PBE run on ordered In0.5Ga0.25Al0.25N (Cm), (010)-oriented surface, d_slab = 5.0 Å finished: mean distance to the nearest neighbour = 1.942 Å, distance between the film's outermost nuclei = 3.582 Å, shortest distance between two atoms = 1.823 Å
PBEsol run on ordered SbSBr0.5I0.5, Se-for-I substitution (SeI) in a sheet, 16.7% Se-doped finished: height between the outermost atoms = 6.896 Å, mean distance from the doped site to its 2 nearest neighbours = 2.690 Å, change in area per atom = -0.114 %
LDA run on CaSiGe (R3m), (11-20) surface, 11.7 Å film finished: calculated band gap = 0.00 eV
PBE run on NiCoMo2 (Pmmm), (110)-oriented surface, d_slab = 6.5 Å finished: surface energy = 2.50 J/m²
PBEsol+D3 run on beta-gallium telluride, 2D sheet, 1L finished: calculated smallest direct gap = 2.048 eV [observed: GaTe (P63/mmc): smallest direct gap = 1.45 eV (film, optical transmission)]
PBE+D3(BJ) run on ordered Bi2Te2.5Se0.5 (R3m) finished: shear modulus (Hill average) = 23.03 GPa, Young's modulus (Hill average) = 57.51 GPa, Poisson's ratio (Hill average) = 0.248
MS2 run on YScNb2O8 (P2) (remark: doubtful: it includes the strain energy of another functional's geometry) finished: energy of formation = -3.21 eV per atom
PBE run on GaCoAgO3 (Pmn2_1), (100)-oriented surface, d_slab = 6.0 Å (remark: doubtful) finished: work function = 4.19 eV
Stillinger-Weber (force field) run on cubic cadmium selenide (F-43m) finished: shear modulus (Hill average) = 31.25 GPa, Young's modulus (Hill average) = 78.48 GPa, elastic constant C11 = 87.50 GPa, elastic constant C12 = 36.53 GPa, elastic constant C44 = 35.82 GPa [observed: CdSe (F-43m): Young's modulus = 53 GPa (film, on GaSb (211)B substrate, nanoindentation); CdSe (P63mc): shear modulus = 15.3 GPa]
PBE run on Cd4SeS3 (P-43m) finished: volume = 27.0 Å³ per atom
MACE-MPA-0+D3(BJ) (machine-learned potential) run on Hf3Zr3N6S2O (Cm) finished: volume = 13.3 Å³ per atom
LDA run on ilmenite-type magnesium metasilicate, (11-20)-oriented surface, d_slab = 9.4 Å finished: ionization potential = 7.00 eV